DFT results

Within MACE-MPA-0 (machine-learned potential), BiSnBa2O6 (Fm-3m) is found to have a cell volume per atom of 16.0 Å³/atom. Within r²SCAN+SOC, TaVRh2 (P4/mmm) is found to have a cell volume per atom of 14.5 Å³/atom. Experiment gives VB2 (P6/mmm) a volume of 7.82 Å³/atom (diffraction). VB2 (R-3m) was studied in r²SCAN-L, where its cell volume per atom equals 8.8 Å³/atom. InSr2Ba (I4/mmm) was studied in r2SCAN, where its cell volume per atom equals 47.4 Å³/atom. Within PET-OMAD-S+D3(BJ) (machine-learned potential), Ga7Sb5As2 (R3m) (at a pressure of 2 GPa) is found to have a cell volume per atom of 25.1 Å³/atom. In the lab, unstrained K (Im-3m) shows a volume of 75.62 Å³/atom (diffraction). body-centered cubic K (biaxial ε_∥ = +2%, (001) plane) was studied in AM05, where its cell volume per atom equals 75.1 Å³/atom. PbLa2SnO6 (R3) was studied in MACE-MPA-0+D3(BJ) (machine-learned potential), where its cell volume per atom equals 16.3 Å³/atom. NbTi2CN2 (Imm2) was studied in r²SCAN+rVV10, where its cell volume per atom equals 10.1 Å³/atom. GaPtFeMn (F-43m) was studied in HSE06 (remark: doubtful), where its cell volume per atom equals 14.4 Å³/atom. Pd6TaMg (P4/mmm) was studied in optB86b-vdW, where its cell volume per atom equals 15.2 Å³/atom. SnPb2STe2 (P-3m1) was studied in PET-OMat-S (machine-learned potential), where its cell volume per atom equals 31.7 Å³/atom. SnHgCuAgTe4 (I-4) (at a pressure of 6 GPa) was studied in optPBE-vdW, where its cell volume per atom equals 29.9 Å³/atom. Sr2CuGe (R3m) was studied in LDA, where its cell volume per atom equals 30.4 Å³/atom. Au2Ca5O8 (I4/mmm) was studied in PBEsol, where its cell volume per atom equals 12.9 Å³/atom. Within PET-OMat-S (machine-learned potential), MoNbTiGe (P4mm) is found to have a cell volume per atom of 16.3 Å³/atom. Within OFR2, Ga2Ir4ZrHf (Cmmm) is found to have a cell volume per atom of 15.5 Å³/atom. MnPd2In (Fm-3m) was studied in PBEsol, where its cell volume per atom equals 15.7 Å³/atom. GaZr2Mg (P4/mmm) was studied in PBEsol, where its cell volume per atom equals 19.4 Å³/atom. Pd3Si (C2/m) was studied in BEEF-vdW, where its cell volume per atom equals 15.0 Å³/atom. Within PBEsol, Hf4CO (P2/m) is found to have a cell volume per atom of 15.5 Å³/atom. Measurements on unstrained SnFe3 (P63/mmc) find a volume of 13.98 Å³/atom (diffraction). Within PBEsol, D019 SnFe3 (P63/mmc) (uniaxially strained by +1% along [1-100]) is found to have a cell volume per atom of 13.2 Å³/atom. Within TM, BaB2GeO6 (R-3) (uniaxially strained by +1.5% along [0001]) is found to have a cell volume per atom of 11.8 Å³/atom. Mg3NSb (Pm-3m) (at 10 GPa) was studied in LDA, where its cell volume per atom equals 14.4 Å³/atom. Within PET-OMat-S (machine-learned potential), MnFeCaGe2 (I-4m2) is found to have a cell volume per atom of 17.1 Å³/atom.